* titanium dioxide-II (Pbcn), Ga substitutional on Ti (GaTi), 12.5% Ga: r2SCAN calculated widest band gap in the vicinity of the Fermi level 2.644 eV, calculated E_gap (HOMO-LUMO) 0.000 eV; vs observed: TiO2 (Pbcn): band gap 3.18 eV (powder, nanostructure, valence-loss EELS and UV-VIS diffuse reflectance)
* Zr2GeSiO8 (I-4): SCAN calculated widest band gap in the vicinity of the Fermi level 4.482 eV, calculated E_gap (HOMO-LUMO) 4.482 eV
* CdNiTi2O6 (R3), Ag substitutional on Cd (AgCd), 1 in 4: PBE calculated widest band gap in the vicinity of the Fermi level 1.155 eV, calculated E_gap (HOMO-LUMO) 0.000 eV
* InAl3O6 (R3), neutral Li interstitial, 40-atom cell: r2SCAN+D3(BJ) calculated widest band gap in the vicinity of the Fermi level 4.207 eV, calculated E_gap (HOMO-LUMO) 0.000 eV
* ordered ZnTe0.5Se0.5 (P-4m2), S substitutional on Te (STe), 1 in 8: RPBE+D3 calculated widest band gap in the vicinity of the Fermi level 1.069 eV, calculated E_gap (HOMO-LUMO) 1.069 eV; vs observed: undoped ZnTe0.5Se0.5 (alloy, F-43m): band gap 2.3 eV
* ordered AlP0.5As0.5 (Pm), Bi substitutional on As (BiAs) (site 2 of 3), 1 in 12: PBEsol calculated widest band gap in the vicinity of the Fermi level 0.951 eV, calculated E_gap (HOMO-LUMO) 0.951 eV
* Mn3O4 (manganese(II,III) oxide) (I41/amd): HSE06 calculated widest band gap in the vicinity of the Fermi level 2.182 eV, calculated E_gap (HOMO-LUMO) 2.182 eV, maximum atom-resolved spin moment 4.418 μB; vs observed: ordered moment 4.34 μB (hausmannite, for Mn, 4.7 K, tetrahedral A site)
* Mg3Hg2ZnS6 (P3m1), Li substitutional on Hg (LiHg) (site 1 of 2), 1 in 6: LDA (remark: doubtful) calculated widest band gap in the vicinity of the Fermi level 0.917 eV
* Zn2HgSeTe2 (P3m1): HSEsol calculated widest band gap in the vicinity of the Fermi level 0.544 eV, calculated E_gap (HOMO-LUMO) 0.544 eV
* Cd5S2SeTe2 (Cm), neutral S vacancy (VS) (site 2 of 2), 30-atom cell: PBE calculated widest band gap in the vicinity of the Fermi level 0.548 eV, calculated E_gap (HOMO-LUMO) 0.548 eV
* tetragonal strontium titanate: HSE03 calculated widest band gap in the vicinity of the Fermi level 3.231 eV, calculated E_gap (HOMO-LUMO) 3.231 eV; vs observed: band gap 3.26 eV (perovskite, single crystal, 3 K, optical absorption)
* polar orthorhombic hafnium oxide (Pca21): r2SCAN calculated widest band gap in the vicinity of the Fermi level 4.962 eV, calculated E_gap (HOMO-LUMO) 4.962 eV; vs observed: HfO2 (phase not stated): band gap 5.8 eV
* In2GeSiO7 (Cm), Cl substituting for O (site 4 of 5), 1 in 21: PBE calculated widest band gap in the vicinity of the Fermi level 2.170 eV, calculated E_gap (HOMO-LUMO) 0.000 eV
* ordered GaP0.5As0.5 (P3m1): PBEsol calculated widest band gap in the vicinity of the Fermi level 0.891 eV, calculated E_gap (HOMO-LUMO) 0.891 eV; vs observed: GaP0.5As0.5 (alloy, F-43m): band gap 2.0 eV (300 K)
* MoTe2, sheet: HSE06 calculated widest band gap in the vicinity of the Fermi level 1.766 eV, calculated E_gap (HOMO-LUMO) 1.766 eV
* chalcopyrite ZnGeP2 (I-42d), Si substituting for Ge, 1 in 8: HSE06@PBE calculated widest band gap in the vicinity of the Fermi level 1.850 eV, calculated E_gap (HOMO-LUMO) 1.850 eV; vs observed: undoped ZnGeP2 (chalcopyrite, I-42d): band gap 2.2 eV (298 K)
* WMoSTe3 (P3m1): vdW-DF-cx calculated widest band gap in the vicinity of the Fermi level 0.277 eV, calculated E_gap (HOMO-LUMO) 0.277 eV
* Bi3SbTe6, neutral Sb on the Bi site (SbBi) (site 1 of 3) in a sheet, 20-atom cell: HSE06 calculated widest band gap in the vicinity of the Fermi level 1.133 eV, calculated E_gap (HOMO-LUMO) 1.133 eV
* WMoS2Se2 (P-6m2): HSE06 calculated widest band gap in the vicinity of the Fermi level 1.387 eV, calculated E_gap (HOMO-LUMO) 1.387 eV; vs observed: WMoS2Se2 (alloy, P63/mmc): optical gap 1.74 eV (nanostructure, UV-Vis absorbance)
* ZnO (zinc oxide): SCAN calculated widest band gap in the vicinity of the Fermi level 1.154 eV, calculated E_gap (HOMO-LUMO) 1.154 eV; vs observed: band gap 3.2 eV (bulk)
* Ga2Al2AsSb3 (Pm): PBEsol calculated widest band gap in the vicinity of the Fermi level 0.396 eV, calculated E_gap (HOMO-LUMO) 0.396 eV
* ordered CdS0.75Te0.25 (P3m1), As substitutional on S (AsS) (site 2 of 3), 1 in 12: WC (remark: doubtful: the moment doesn't fit the electron count, so bands are partly filled on this k-mesh) calculated widest band gap in the vicinity of the Fermi level 0.214 eV, calculated E_gap (HOMO-LUMO) 0.000 eV
* ilmenite-type MnGeO3 (R-3), Sb substituting for Ge, 1 in 8: PBEsol calculated widest band gap in the vicinity of the Fermi level 0.312 eV, calculated E_gap (HOMO-LUMO) 0.000 eV
* ordered Na0.8Li0.2F (R-3m): PBE calculated widest band gap in the vicinity of the Fermi level 6.481 eV, calculated E_gap (HOMO-LUMO) 6.481 eV